r²SCAN+rVV10 gives Sb2Se2Te (space group C2/m, #12) a lattice thermal conductivity along the most conductive direction at 300 K (BTE, r2SCAN) of 1.48 W/(m·K).
DFT-r2SCAN gives CN4Th2 (space group P-3m1, #164) (temperature: 300) a lattice thermal conductivity along the most conductive direction at 300 K (BTE, r2SCAN) of 10.85 W/(m·K), an isotopically pure average lattice thermal conductivity at 300 K (r2SCAN, BTE) of 8.52 W/(m·K), a Γ_4ph/Γ_total of heat-carrying phonons at 300 K (r2SCAN, BTE) of 19.3 %, a Λ at κ_cum/κ_L = 0.5 (r2SCAN phonon BTE, 300 K) of 30.6 nm, a κ_L along a at 300 K (BTE, r2SCAN) of 10.85 W/(m·K) and a r2SCAN lattice thermal conductivity κ_L in the b direction at 300 K from the phonon Boltzmann equation of 10.85 W/(m·K).
DFT-r2SCAN predicts that CdZn2S3 (cadmium zinc sulfide) (space group Cc, #9) has a lattice thermal conductivity along the most conductive direction at 300 K (BTE, r2SCAN) of 11.21 W/(m·K).
r²SCAN+rVV10 predicts that AsPSnZn (space group Cc, #9) (temperature: 300) has a lattice thermal conductivity along the most conductive direction at 300 K (BTE, r2SCAN) of 24.99 W/(m·K), an isotopically pure average lattice thermal conductivity at 300 K (r2SCAN, BTE) of 23.97 W/(m·K), a Γ_4ph/Γ_total of heat-carrying phonons at 300 K (r2SCAN, BTE) of 10.0 %, a Λ at κ_cum/κ_L = 0.5 (r2SCAN phonon BTE, 300 K) of 577.7 nm, a κ_L along a at 300 K (BTE, r2SCAN) of 23.26 W/(m·K) and a r2SCAN lattice thermal conductivity κ_L in the b direction at 300 K from the phonon Boltzmann equation of 21.59 W/(m·K). Experimentally, AsPSnZn (alloy, I-42d) has a thermal conductivity of 2.3 W/(m K) (300 K, flash thermal diffusivity).
r²SCAN+rVV10 predicts that As4Si3 (space group P-43m, #215) has a lattice thermal conductivity along the most conductive direction at 300 K (BTE, r2SCAN) of 20.46 W/(m·K).
r²SCAN+rVV10 gives As3SbSn2Zn2 (space group C2, #5) a lattice thermal conductivity along the most conductive direction at 300 K (BTE, r2SCAN) of 13.46 W/(m·K).
DFT-r2SCAN predicts that Ag2MgGeTe4 (space group I-4) (temperature: 300) has a lattice thermal conductivity along the most conductive direction at 300 K (BTE, r2SCAN) of 1.08 W/(m·K), an isotopically pure average lattice thermal conductivity at 300 K (r2SCAN, BTE) of 1.06 W/(m·K), a Γ_4ph/Γ_total of heat-carrying phonons at 300 K (r2SCAN, BTE) of 25.5 %, a Λ at κ_cum/κ_L = 0.5 (r2SCAN phonon BTE, 300 K) of 54.9 nm, a κ_L along a at 300 K (BTE, r2SCAN) of 1.03 W/(m·K) and a r2SCAN lattice thermal conductivity κ_L in the b direction at 300 K from the phonon Boltzmann equation of 1.03 W/(m·K).
DFT-r2SCAN predicts that alpha-BiO4Ta has a lattice thermal conductivity along the most conductive direction at 300 K (BTE, r2SCAN) of 4.20 W/(m·K).